{"formula": "MnP-type tungsten phosphide", "case": "under +1.8% shear between [001] and [100]", "xc": "DFT (r2SCAN)", "density of states within about 0.2 eV of the Fermi level [states/eV per atom]": 0.369, "energy relative to the unstrained cell [meV/atom]": 2.730, "shear stress [GPa]": 3.287}
{"formula": "Ba2Ca2SbBiS", "sg": "I4mm, no. 107", "xc": "hybrid DFT (HSE06)", "mean electron mass [electron masses]": 0.24}
{"formula": "Zr3Au2In", "sg": "P4/mmm, no. 123", "xc": "DFT (LDA)", "energy of formation [eV per atom]": -0.53}
{"formula": "Ta4AlSn", "sg": "I422", "case": "on the lattice of Ta4AlGe", "xc": "hybrid DFT (HSE06)", "density of states within about 0.2 eV of the Fermi level [states/eV per atom]": 0.449}
{"formula": "CoCu4In", "sg": "F-43m, no. 216", "xc": "DFT-PBEsol", "density of states within about 0.2 eV of the Fermi level [states/eV per atom]": 0.781, "spin polarisation near the Fermi level [%]": -51.07, "largest spin moment on one atom [μB]": 1.087}
{"formula": "Rb4CuAgP2", "sg": "Cm, no. 8", "xc": "hybrid DFT (HSE06)", "volume [Å³ per atom]": 30.9}
{"formula": "In5N3As2", "sg": "I4/mmm", "case": "at 12 GPa", "xc": "DFT (r2SCAN)", "density of states within about 0.2 eV of the Fermi level [states/eV per atom]": 0.205}
{"formula": "FeCo3Pd", "sg": "P-1, no. 2", "case": "uniaxial strain ε = +1% along [010]", "xc": "DFT-PBEsol", "net moment [μB per atom]": 1.59}
{"formula": "Cu2Co2Al7", "sg": "C2/m", "xc": "LDA+SOC", "density of states within about 0.4 eV of the Fermi level [states/eV per atom]": 0.346}
{"formula": "cubic sodium selenoantimonate", "sg": "I-43m, no. 217", "xc": "CHGNet 0.3.0 (machine-learned potential)", "volume [Å³ per atom]": 27.1, "experiment": "volume 26.38 Å³/atom (diffraction)"}
{"formula": "LiMnAs", "sg": "P4/nmm, no. 129", "xc": "DFT (LDA)", "net moment [μB per atom]": 0.00}
{"formula": "Pt3Cu3Ga2", "sg": "Pmmm, no. 47", "case": "at the lattice parameters of Ag3Cu3Ga2", "xc": "DFT (LDA)", "calculated band gap [eV]": 0.00}
{"formula": "Sc2CoAs", "sg": "Amm2, no. 38", "xc": "hybrid DFT (HSE06)", "bulk modulus [GPa]": 113}
{"formula": "ZnSnS", "sg": "P3m1, no. 156", "case": "at the lattice parameters of HgSnS", "xc": "TASK", "calculated band gap [eV]": 0.00}
{"formula": "TiCoSi", "sg": "Pnma, no. 62", "case": "uniaxial strain ε = +1% along [100]", "xc": "DFT-PBEsol", "calculated band gap [eV]": 0.00}
{"formula": "Pd4Ni4Si3Ge", "sg": "I4mm", "xc": "hybrid DFT (HSE06)", "calculated band gap [eV]": 0.00}
{"formula": "La4RhAg3", "sg": "Pmm2, no. 25", "case": "-1.5% (100) biaxial strain", "xc": "mBEEF", "density of states within about 0.2 eV of the Fermi level [states/eV per atom]": 0.798}
{"formula": "Ga2SiSe", "sg": "I-42d, no. 122", "xc": "MACE-MPA-0+D3(BJ) (machine-learned potential)", "shear modulus (Hill average) [GPa]": 24.21, "Young's modulus (Hill average) [GPa]": 64.30, "elastic constant C11 [GPa]": 91.57, "elastic constant C12 [GPa]": 51.44, "elastic constant C13 [GPa]": 49.56, "elastic constant C33 [GPa]": 77.97}
{"formula": "Cd5ZnSSe5", "sg": "P3m1, no. 156", "case": "-1% (0001) biaxial strain", "xc": "SevenNet-0 (machine-learned potential)", "energy relative to the unstrained cell [meV/atom]": 1.306, "mean in-plane stress, positive in tension [GPa]": -0.747}
{"formula": "CeLu2In3", "sg": "P4/mmm", "xc": "PBEsol+U", "calculated band gap [eV]": 0.00}
{"formula": "CoIn2S4", "sg": "I-4, no. 82", "xc": "vdW-DF2", "net moment [μB per atom]": 0.43}
{"formula": "Cs2Sr2PAs", "sg": "P4mm", "xc": "DFT (r2SCAN)", "calculated smallest direct gap [eV]": 1.682}
{"formula": "rhombohedral tungsten disulfide", "case": "under +3% shear between [1-100] and [11-20]", "xc": "r²SCAN+D3(BJ)", "remark": "doubtful", "mean electron mass [electron masses]": 0.58}
{"formula": "AlB2", "sg": "P6/mmm", "case": "-2% uniaxial strain along [1-100]", "xc": "DFT (LDA)", "calculated band gap [eV]": 0.00}
{"formula": "SrB2O3F2", "sg": "P31m, no. 157", "xc": "DFT (r2SCAN)", "elastic constant C33 [GPa]": 127.6, "elastic constant C44 [GPa]": 50.10, "Poisson's ratio (Hill average)": 0.204, "longitudinal speed of sound in a polycrystal [km/s]": 6.848, "transverse speed of sound in a polycrystal [km/s]": 4.176, "elastic Debye temperature [K]": 640.4}
{"formula": "Al5GaN5As", "sg": "P1, no. 1", "case": "-2.4% (001) biaxial strain", "xc": "DFT (r2SCAN)", "calculated smallest direct gap [eV]": 1.734}
{"formula": "Ag2CuAsS4", "sg": "C2", "xc": "DFT-PBEsol", "volume [Å³ per atom]": 20.4}
{"formula": "Ni2Ag2Sn3", "sg": "Amm2, no. 38", "xc": "DFT (LDA)", "density of states within about 0.2 eV of the Fermi level [states/eV per atom]": 0.502}
{"formula": "Rb2I3BrF2", "sg": "Pmm2", "xc": "optB88-vdW", "remark": "doubtful: it includes the strain energy of another functional's geometry", "energy relative to the I4mm order [meV/atom]": -8.524}
{"formula": "AgFe2SbTe4", "sg": "Fmm2, no. 42", "xc": "DFT (r2SCAN)", "remark": "not the ground state", "net moment [μB per atom]": 0.91}
{"formula": "KMnVF6", "sg": "P312, no. 149", "case": "-3% (0001) biaxial strain", "xc": "hybrid DFT (HSE06)", "lattice constant a [Å]": 5.332, "lattice constant c [Å]": 5.843, "density [g/cm³]": 2.990, "mean distance to the nearest neighbour [Å]": 2.041, "shortest distance from F to its first shell of neighbours [Å]": 1.941, "longest distance from F to its first shell of neighbours [Å]": 2.110}
{"formula": "FeCo4In5", "sg": "P4/mmm", "xc": "optPBE-vdW", "net moment [μB per atom]": 0.30}